Computed values

intermetallic Ti$_2$Sn in I4/mmm, No. 139
functional: N12
volume: 18 Å³/atom
measured: Ti2Sn (P63/mmc): volume 17.81 Å³/atom (diffraction)

Ag$_2$K$_2$Rb$_2$AsP in Pm, No. 6
functional: r2SCAN+rVV10
volume: 30 Å³/atom